Calculations on ordered In0.8Ga0.2As (I-4) with r²SCAN (remark: doubtful: the gap is so narrow that the bands may be inverted) yield an electron effective mass of 0.01 m_e.
With r²SCAN, we obtain for InCuAu2 (I4/mmm) a formation enthalpy of -0.1 eV atom⁻¹.
With HSE06+D3(BJ), we obtain for orthorhombic copper(II) telluride (under biaxial strain of +1.5% in the (001) plane) a theoretical electronic band gap of 0.0 eV.
With PET-OMAD-S (machine-learned potential), we obtain for iridarsenite (iridium diarsenide) an atomic volume of 17 Å3/atom. In the lab, it shows a volume of 17.34 Å³/atom (diffraction).
With r²SCAN, we obtain for Ba2LuPO6 (Fm-3m) (on the lattice of Ba2LuSbO6) a theoretical min. direct gap of 3.406 eV.
With Stillinger-Weber (force field), we obtain for ordered Cd0.25Zn0.75Te (P-4m2) (under biaxial strain of +0.8% in the (001) plane) a strain energy per atom of 0.886 meV atom⁻¹ and a direction-averaged in-plane stress σip (positive for tension) of 0.593 GPa.
With PBEsol, we obtain for TaTiSb (I4/mmm) (strained +1.8% in shear between [001] and [110]) a minimum optical phonon frequency ω_min at the Γ point (imaginary modes negative) of 95.44 cm^-1.
Calculations on Sc2HfZn6 (P6/mmm) with MACE-MPA-0 (machine-learned potential) yield a VRH shear modulus G of 55.70 GPa, a VRH-averaged elastic modulus E of 136.5 GPa, a c11 of 184.9 GPa, a c12 of 46.30 GPa, a c13 of 45.06 GPa and a c33 of 118.0 GPa.
Calculations on Al6Ru3Ti2Hf (Imm2) with PBEsol yield a bulk modulus B0 of 169 GPa.
With PBEsol0, we obtain for ScSeF (C2/m) (under biaxial strain of +1.5% in the (001) plane) a theoretical min. direct gap of 3.371 eV.
With vdW-DF3-opt2, we obtain for Al2Ta (P4/mmm) a D(E) averaged from about 0.4 eV below to about 0.4 eV above EF of 0.644 states/eV per atom.
Calculations on D022 TaNi3 (I4/mmm) (-2.4% biaxial strain in the (100) plane) with PBEsol yield an atomic volume of 12 Å3/atom. Experimentally, unstrained TaNi3 (I4/mmm) has a volume of 12.26 Å³/atom (diffraction).
With PBEsol, we obtain for ordered Hf0.25Ti0.75S2 (R-3m) a VRH shear modulus G of 32.20 GPa, a VRH-averaged elastic modulus E of 79.87 GPa, a highest Gamma-point phonon wavenumber of the calculated cell of 371.5 cm^-1, a VRH Poisson's ratio of 0.240, a vL (polycrystal) of 4.778 km s⁻¹ and a transverse acoustic velocity vT in polycrystalline form of 2.794 km s⁻¹.
Calculations on monoclinic silver(I) carbonate (strained +0.75% in shear between [001] and [010]) with r²SCAN+rVV10+SOC yield a strain energy per atom of 0.059 meV atom⁻¹ and a shearing stress (τ) of 0.211 GPa.
With SCAN, we obtain for antiperovskite PdFe3N a D(E) averaged from about 0.2 eV below to about 0.2 eV above EF of 0.642 states/eV per atom, a spin polarisation near the Fermi level of -79.49 % and a maximum atom-resolved spin moment of 2.872 μ_B.
Calculations on Mg2CdS2Se (Imm2) with PET-OMat-S (machine-learned potential) yield a bulk modulus B0 of 50 GPa.
With LDA, we obtain for Au2Zr (I4/mmm) a c13 of 140.7 GPa, a c33 of 318.4 GPa, a c44 of 72.27 GPa and a VRH Poisson's ratio of 0.402.
Calculations on W3V2Ta (Amm2) with HSE06 yield a minimum optical phonon frequency ω_min at the Γ point (imaginary modes negative) of 137.3 cm^-1.
With LDA, we obtain for copper(I) tetracyanoborate (P-43m) (under biaxial strain of -2.4% in the (001) plane) a mean electronic dielectric constant ε∞ of 3.197, a long-wavelength index of refraction (isotropic average) of 1.788 and a signed birefringence (nε − nω) of 0.048.
Calculations on Y2CuAu (Fm-3m) with HISS yield a D(E) averaged from about 0.2 eV below to about 0.2 eV above EF of 0.431 states/eV per atom and a Fermi velocity averaged over the Fermi surface of 5.854 10⁵ m/s.
Calculations on Zn3Hg2S2Te3 (Imm2) with optB88-vdW yield a formation enthalpy of -0.4 eV atom⁻¹.
Calculations on ordered In0.5Ga0.5N (I-42d) with PBEsol yield a formation enthalpy of -0.3 eV atom⁻¹.
Calculations on Zn3Hg3Se4Te2 (Cm) (1 GPa) with PBEsol yield an atomic volume of 27 Å3/atom.
With PBEsol, we obtain for Nb2TiSi2C5 (P3m1) (remark: without LO-TO splitting) an ω_max(Γ) of 778 cm^-1.